Computed values

half-Heusler MnPtSn (F-43m)
functional: GGA-PBEsol
remark: without LO-TO splitting
highest phonon wavenumber at q = 0 (without LO–TO splitting): 180 cm-1

Cr3Pb (Pm-3n, cubic)
functional: GGA-PBEsol
remark: doubtful; without LO-TO splitting
highest phonon wavenumber at q = 0 (without LO–TO splitting): 266 cm-1

chalcopyrite CuGaSe2 (I-42d, tetragonal), ε_biax = +1% in the (001) plane
functional: GGA-PBE
remark: without LO-TO splitting
highest phonon wavenumber at q = 0 (without LO–TO splitting): 226 cm-1
measured: unstrained CuGaSe2 (I-42d): highest zone-centre phonon 257 cm⁻¹ (polarised infrared reflectivity)

LiPd2Sn (Fm-3m, cubic)
functional: PET-MAD-S 1.6 (machine-learned potential)
remark: without LO-TO splitting
highest phonon wavenumber at q = 0 (without LO–TO splitting): 348 cm-1